DFT results

Ca2Zn3SSe4 (R3m) was studied in SevenNet-0 (machine-learned potential), where its volume equals 27.3 Å³ per atom.

the Ta-Mn-Ir-Al compound TaMnIrAl (F-43m) (under uniaxial strain of -0.75% in the [111] direction) was studied in r²SCAN50, where its volume equals 13.8 Å³ per atom.

Within PET-MAD-S 1.6 (machine-learned potential), the Mo-Ru compound MoRu7 (Fmm2) is found to have a volume of 13.8 Å³ per atom.

Within PBEsol, Au2AsPO8 (C2) (under uniaxial strain of +1.2% in the [010] direction) is found to have a volume of 15.2 Å³ per atom.

the lanthanum iridium oxide La6IrO12 (R-3) (under uniaxial strain of +1.6% in the [0001] direction) was studied in PBEsol, where its volume equals 15.7 Å³ per atom.

Ge2Sb2S2Te3 (R3m) was studied in rVV10, where its volume equals 29.0 Å³ per atom.

Within HSE06+D3, Bi4As2Se3 (P-3m1) (under uniaxial strain of -1% in the [1-100] direction) is found to have a volume of 27.8 Å³ per atom.

MgY2SiN4 (I-42m) was studied in LDA, where its volume equals 13.9 Å³ per atom.

Within r2SCAN, the Co-Ni compound Co3Ni5 (P2/m) is found to have a volume of 10.6 Å³ per atom.

Within HSE03+SOC, Al4NSb3 (I-42m) (+1.5% uniaxial strain along [110]) is found to have a volume of 22.9 Å³ per atom.

hafnium diantimonide (P4/nmm) was studied in r2SCAN, where its volume equals 24.2 Å³ per atom. As measured, HfSb2 (Pnnm) has a volume of 24.00 Å³/atom (diffraction).

the hafnium molybdenum carbide Hf3MoC4 (Cmmm) was studied in HSE06, where its volume equals 11.8 Å³ per atom.